When W₃Ag (P2/m, monoclinic) (at 5 GPa) is calculated with DFT (PBE), the computed band gap is 0.00 eV.
We ran DFT (PBEsol) on WRe (Cmmm) (-2% biaxial strain in the (100) plane) and found that its computed band gap is 0.00 eV.
We ran PBE0 on In₄AlP₂Sb₃ (Imm2, orthorhombic) (+1% biaxial strain in the (001) plane, other dimensions held) and found that its computed band gap is 1.09 eV.
We ran LAK on a sheet of GeSSe and found that its computed band gap is 0.75 eV.
When SbBiN2O (Cc) (+5.4% shear strain between [010] and [001]) is calculated with r2SCAN meta-GGA, the computed band gap is 0.55 eV.
We ran revPBE on Ga₆P₅As (P4̄m2, tetragonal) (-0.5% uniaxial strain along [100]) and found that its computed band gap is 1.56 eV.
When Al₂SeS (Pmn2₁, orthorhombic) (+0.8% uniaxial strain along [100]) is calculated with HSE06@PBE, the computed band gap is 2.45 eV.
When lithium orthoarsenate (Li₃AsO₄) (Pmn2₁, orthorhombic) (+1.5% biaxial strain in the (001) plane) is calculated with HSE06@PBE, the computed band gap is 5.97 eV.
When CsTe₂O₆ (Fd3̄m, cubic) (on the lattice of CsSe2O6) is calculated with DFT-LDA, the computed band gap is 0.00 eV. As measured, unstrained CsTe2O6 (R-3m) has a band gap of 1.36 eV (powder, diffuse reflectance).
We ran HSE06@PBE on SnC (P63mc) (-2.4% uniaxial strain along [1-100]) and found that its computed band gap is 1.63 eV.
We ran r2SCAN meta-GGA on Cu₄Ag₂GaSn (Amm2, orthorhombic) (-1% biaxial strain in the (010) plane) and found that its computed band gap is 0.00 eV.
We ran GW (G₀W₀@PBE) on berndtite (stannic sulfide) (P3̄m1, trigonal) and found that its computed band gap is 2.10 eV. As measured, SnS2 (P-3m1) has a band gap of 2.48 eV (2H polytype, hexagonal layered, single crystal, 0 K, FTIR optical absorption).
We ran GLLB-SC on Ba2SnTiO6 (P4/mmm) (on the lattice of Pb2SnTiO6) and found that its computed band gap is 4.06 eV.
When α-lithium metaborate (-1.5% uniaxial strain along [001]) is calculated with HSE06@PBE, the computed band gap is 7.58 eV. Experiment gives unstrained LiBO2 (P21/c) an optical gap of 7.56 eV (vacuum-UV transmission cutoff).
When a 2D sheet of GeBi₂Te₄ (-0.5% uniaxial strain in its plane, at right angles to a shortest lattice vector) is calculated with HSE06@PBE, the computed band gap is 0.74 eV.
When CsSnI₂Br (P4/mmm, tetragonal) (P4/mmm order) is calculated with r2SCAN meta-GGA, the computed band gap is 0.22 eV. Experimentally, CsSnI2Br (phase not stated) has an optical gap of 1.37 eV (Tauc plot).
When Ga₅AlN₆ (Cm, monoclinic) is calculated with rSCAN, the computed band gap is 2.63 eV.
We ran DFT-LDA on In₂SbBi (P4mm, tetragonal) and found that its computed band gap is 0.00 eV.
When germanium(IV) oxide (GeO₂) (Cc, monoclinic) is calculated with PBE0@PBE, the computed band gap is 5.77 eV. As measured, GeO2 (rutile, P42/mnm) has a band gap of 4.68 eV (10 K, optical absorption).
When GeSiO₄ (P321, trigonal) (at 3 GPa) is calculated with SCAN, the computed band gap is 4.65 eV.
We ran r²SCAN0 on MgInAlO4 (R3m) (at 6 GPa) and found that its computed band gap is 5.74 eV.
We ran DFT (PBE) on InGaAlN₃ (Cmc2₁, orthorhombic) (at 5 GPa) and found that its computed band gap is 1.59 eV.
We ran DFT-LDA on RuCuAl₂ (Cmmm, orthorhombic) and found that its computed band gap is 0.00 eV.
We ran r²SCAN+rVV10 on a 2D sheet of TaMoTe₄ (+1% biaxial strain in its plane) and found that its computed band gap is 0.00 eV.